[MS-PBEl] ScZrP (P4/nmm): average volume per atom = 19 Å³ per atom
[rVV10] BiSCl (P21/m): average volume per atom = 29 Å³ per atom [lab value: BiSCl (Pnma): volume 25.33 Å³/atom (diffraction)]
[PBEsol+D3] 4H-GaSe: average volume per atom = 24 Å³ per atom [lab value: volume 24.41 Å³/atom (diffraction)]
[HSE06] Mg2Y2CuAu3 (I4mm): average volume per atom = 20 Å³ per atom
[HISS+SOC] Cd3Hg2S4Te (Imm2): average volume per atom = 27 Å³ per atom
[PBEsol] SrRhGa (P4/nmm), +0.75% biaxial strain in the (001) plane: average volume per atom = 23 Å³ per atom
[PET-OMat-S (machine-learned potential)] InAl3P2Bi2 (Amm2): average volume per atom = 28 Å³ per atom
[HSE06] Rh2AgIn3 (P4/mmm): average volume per atom = 18 Å³ per atom
[r2SCAN] LiTaSe3 (R3c): average volume per atom = 22 Å³ per atom
[r2SCAN] Ca2CuAuN (P4/mmm): average volume per atom = 18 Å³ per atom
[PBEsol] BaAg2SnS2Se2 (C2), -1% biaxial strain in the (001) plane: average volume per atom = 25 Å³ per atom
[LDA] Al2O3 (P63/mmc): average volume per atom = 9 Å³ per atom [lab value: Al2O3 (R-3c): volume 8.50 Å³/atom (diffraction)]